First-principles data

With HSEsol, we obtain for rhombohedral Bi5InAu6 in R32 a theoretical E_gap of 0.00 eV.

Calculations on cubic TiNaCs2F6 in Fm-3m with r2SCAN (remark: doubtful: the run may have ended in a false, metastable or unconverged electronic or spin state) yield a theoretical E_gap of 0.00 eV.

With HSE06, we obtain for the (010) surface of NbO2 in P-1 (8.6 Å film) (remark: doubtful) a theoretical E_gap of 0.57 eV. In the lab, bulk NbO2 (I41/a) shows a band gap of 0.88 eV.

With HISS+SOC, we obtain for orthorhombic TlCO2H (001) in Pnna (film 5.8 angstroms in thickness) a theoretical E_gap of 4.26 eV.

With PBEsol, we obtain for a slab model of the (110) surface of GaFeV (slab thickness of about 10 Å) a theoretical E_gap of 0.00 eV.

Calculations on tetragonal Cu3Ag2 (101) in I4/mmm (film 8.2 angstroms in thickness) with HSE06 yield a theoretical E_gap of 0.00 eV.

With WC, we obtain for WO3 in P4/nmm a theoretical E_gap of 0.59 eV. Measurements on WO3 (monoclinic I (γ-WO3), P21/c) find a band gap of 2.79 eV (powder, sheet-like crystals, mainly {002} facets).

Calculations on cubic CuPdYLa in F-43m with r²SCAN+SOC yield a theoretical E_gap of 0.00 eV.

Calculations on monoclinic SnCd4Se2Te3 in C2 with HSE06 yield a theoretical E_gap of 0.00 eV.

Calculations on monoclinic Cu2Au4Ag4Mn in Cm with HISS yield a theoretical E_gap of 0.00 eV.

With rVV10, we obtain for a 2D form of hexagonal TeAsCl in P63mc (2-layer-thick film) a theoretical E_gap of 0.33 eV.

Calculations on tetragonal ZnSrCl4 (001) in I41/a (film 7.1 angstroms in thickness) with PBEsol yield a theoretical E_gap of 4.55 eV.

With r²SCANh, we obtain for monoclinic GaAgSeS in Pc a theoretical E_gap of 1.93 eV. In the lab, GaAgSeS (alloy, I-42d) shows a band gap of 2.33 eV (nanostructure, UV-vis absorption edge extrapolation).

With PBEsol+U, we obtain for monoclinic SnBi2FeO6 (010) in P21/c (film 12.0 angstroms in thickness) a theoretical E_gap of 1.50 eV.

With HISS, we obtain for monoclinic ordered In0.6Ga0.4P0.8Sb0.2 (010) in Cm (film 8.2 angstroms in thickness) a theoretical E_gap of 2.06 eV.

With r²SCAN+SOC, we obtain for rhombohedral Mo4V (0001) in R-3m (film 8.9 angstroms in thickness) a theoretical E_gap of 0.00 eV.

Calculations on a slab model of the (101) surface of AgScAs2 (~11 Å thick, indexed on the ordered crystal's axes, outermost Ag replaced by Pd) with HSE06 yield a theoretical E_gap of 0.00 eV.

With r2SCAN, we obtain for In5NP2Sb2 in Cm a theoretical E_gap of 0.00 eV.

With HSE06, we obtain for cubic Al3V2 (001) in P4132 (film 6.6 angstroms in thickness) a theoretical E_gap of 0.00 eV.

Calculations on monoclinic AgCaGe2 in P21/m with vdW-DF2 yield a theoretical E_gap of 0.00 eV.

Calculations on Mg8TaNb3O18 in P3 with r2SCAN yield a theoretical E_gap of 4.20 eV.

With HSEsol, we obtain for Cd3Zn2S2Se3 in R3m a theoretical E_gap of 1.46 eV.

Calculations on tetragonal SnCo4Sc5 (110) in P4/mmm (film 6.5 angstroms in thickness) with HSE12s yield a theoretical E_gap of 0.00 eV.

Calculations on a slab model of the (11-20) surface of BiHgAs (t ≈ 8 Å, outermost Hg atoms replaced with Cd) with HSE06 yield a theoretical E_gap of 0.39 eV.

Calculations on monoclinic Cu2GeS3 with MN12-SX yield a theoretical E_gap of 1.24 eV. In the lab, it shows a band gap of 1.65 eV (powder, 295 K, quantum-efficiency edge).

Calculations on tetragonal Ga4V2Sc (101) in I4/mmm (film 8.0 angstroms in thickness) with HSE06 yield a theoretical E_gap of 0.00 eV.

Calculations on monoclinic RuNaO3 in C2/m with PBEsol+DMFT yield a theoretical E_gap of 0.00 eV.

With HSE06, we obtain for a slab model of the (100) surface of Hf4Se (t ≈ 8 Å, outermost Hf atoms replaced with Sn) a theoretical E_gap of 0.00 eV.

Calculations on AuCuSn2 in P-3m1 with r2SCAN yield a theoretical E_gap of 0.00 eV.

With PBEsol, we obtain for tetragonal RhFe4Ti5 in P4/mmm a theoretical E_gap of 0.00 eV.

With HISS, we obtain for monoclinic Cu9Ag (010) in C2/m (film 5.4 angstroms in thickness) a theoretical E_gap of 0.00 eV.

Calculations on monoclinic ordered OsSi0.5Ge0.5 in P21 with r2SCAN yield a theoretical E_gap of 0.45 eV.